- BaPb3Al2Bi2O12 in I4mm: SevenNet-0 (machine-learned potential) ΔHf -1.61 eV per atom
- 3R-GaSe, (0001)-plane biaxial strain: +2.4%: PET-OMAD-S+D3(BJ) (machine-learned potential) min. optical phonon freq. at Γ (imag. as negative) 55.58 cm-1
- Na2FeCoAs2 in P-4m2: PET-OMat-S (machine-learned potential) ΔHf -0.32 eV per atom
- Si: PBEsol Poisson's ratio (Hill) 0.231, Vickers hardness (empirical model) 9.300 GPa, polycrystalline longitudinal sound velocity 8.700 km s⁻¹, aggregate shear-wave velocity VS 5.149 km s⁻¹, Debye temperature (elastic) 624.8 K [experiment: Poisson's ratio = 0.28 (298 K), microindentation hardness = 1150 kgf/mm², longitudinal speed of sound = 8430 m/s, transverse speed of sound = 5.84 km/s (approximate, anisotropic), Debye temperature = 640 K]
- LaLuF6 in P2/m, +1.6% uniaxial strain along [010]: PBE volume 16.1 Å3/atom
- HoMn9Ge2 in I4_1/amd: PBE volume 13.0 Å3/atom
- ZnGeSi2P4 in I-4: PET-OMat-S (machine-learned potential) (remark: without LO-TO splitting) top zone-centre optical mode 457 cm-1
- GaAlNAs in Pmm2: PBEsol ΔHf -0.38 eV per atom
- SnO2, sheet: PBEsol E_vac − E_CBM 5.66 eV
- Sn2S3Se in P3m1: PBE+D3(BJ) a-axis lattice constant 3.712 Å, c-axis lattice parameter 11.72 Å, mass per unit volume 4.901 g/cm^3, mean distance to the closest neighbouring atom 2.612 Å
- HfNbTi2O8 in Cmm2: PBEsol (remark: doubtful) density of electronic states g(E) within roughly 0.4 eV on either side of the Fermi level 0.346 states/eV per atom, spin polarisation near the Fermi level 38.02 %, maximum atom-resolved spin moment 0.282 μ_B
- bulk Janus 3R-MoSSe, (0001)-plane biaxial strain: -3%: PBE+D3(BJ) (0001) out-of-plane strain 1.747 %
- Fe2PtNi in P3m1, constrained to the Ru2PtNi lattice: LDA density of electronic states g(E) within roughly 0.2 eV on either side of the Fermi level 1.192 states/eV per atom, Fermi-surface average of vF 2.518 10⁵ m/s, spin polarisation near the Fermi level -66.52 %, maximum atom-resolved spin moment 2.702 μ_B
- CuInGeS4 in I-4, (001)-plane biaxial strain: -1.2%: PBE directionally averaged hole effective mass (harmonic mean) 0.497 m_e, elastic strain energy 1.008 meV per atom, direction-averaged in-plane stress σip (positive for tension) -0.489 GPa
- delta-NbN: MACE-MPA-0 (machine-learned potential) ΔHf -0.93 eV per atom [experiment: NbN (hexagonal): formation enthalpy = -55.9 kcal/mol, or -1.21 eV/atom (298 K)]
- RbCoVO4 in Pna2_1: PBE+U ΔHf -2.14 eV per atom
- alpha-WSi2, -1.5% [100] uniaxial strain: PBEsol density of electronic states g(E) within roughly 0.2 eV on either side of the Fermi level 0.098 states/eV per atom
- In3GaP4 in Amm2, under +3.38% shear between [100] and [010]: PBE computed min. direct gap 0.554 eV [experiment: In0.75Ga0.25P (P63mc): band gap = 1.6 eV (nanostructure, 10 K, photoluminescence assigned to band-to-band emission)]
- NiClI, 2D form: LDA+U (remark: doubtful) E_vac − E_CBM 4.45 eV
- Y2Sc2AlInN6 in P2/m, -1.5% biaxial strain in the (001) plane: PBEsol (remark: doubtful) directionally averaged hole effective mass (harmonic mean) 0.459 m_e
- YLuO3 in P3m1, (11-20)-plane biaxial strain: +2%: PBE elastic strain energy 6.031 meV per atom, direction-averaged in-plane stress σip (positive for tension) 3.809 GPa
- Li2In2SeS3 in C2: PET-MAD-S 1.6 (machine-learned potential) ΔHf -1.13 eV per atom
- In in Fm-3m: PBE mass per unit volume 6.925 g/cm^3, mean distance to the closest neighbouring atom 3.389 Å, a-axis lattice constant 4.793 Å, average In-site bond length (12 nearest neighbors) 3.389 Å [experiment: In (distorted ccp, I4/mmm): density = 7.31 g/cm³]
- Ti3VC2N2 in Cm, (001)-plane biaxial strain: -3.6%: GFN1-xTB (tight binding) volume 8.6 Å3/atom